Simulation summary

We ran mBEEF on CdZn3Te4 (P-43m) and found that its cell volume per atom is 30 Å³ per atom.

We ran vdW-DF3-opt2 on ordered In0.4Al0.6P (No. 119) (at 1 GPa) and found that its cell volume per atom is 22 Å³ per atom.

We ran DFT-HSE06 on B4N2AsP (Pm) (at 3 GPa) and found that its cell volume per atom is 9 Å³ per atom.

We ran DFT-PBEsol on MnAu2Ga (No. 225) and found that its cell volume per atom is 16 Å³ per atom.

We ran DFT-HSE06 on Ca3MoO6 (No. 12) and found that its cell volume per atom is 13 Å³ per atom.

As measured, BiTaO4 (Pnna) has a volume of 13.72 Å³/atom (diffraction). We ran DFT-PBEsol on BiTaO4 (No. 15) and found that its cell volume per atom is 13 Å³ per atom.

When ZrWTi2 (No. 225) is calculated with DFT-PBEsol, the cell volume per atom is 17 Å³ per atom.

When NbCoNiAl (No. 216) (at 1.5 GPa) is calculated with DFT-HSE06 (remark: doubtful), the cell volume per atom is 13 Å³ per atom.

We ran optB88-vdW on SrHfO3 (No. 63) (+3% biaxial strain in the (001) plane) and found that its cell volume per atom is 14 Å³ per atom.

We ran WC on MgLaLuSiO6 (No. 146) and found that its cell volume per atom is 11 Å³ per atom.

We ran vdW-DF-C09 on CaCu3B (No. 187) and found that its cell volume per atom is 14 Å³ per atom.

When ZrV4W (No. 216) (at 3 GPa) is calculated with r2SCAN+rVV10, the cell volume per atom is 15 Å³ per atom.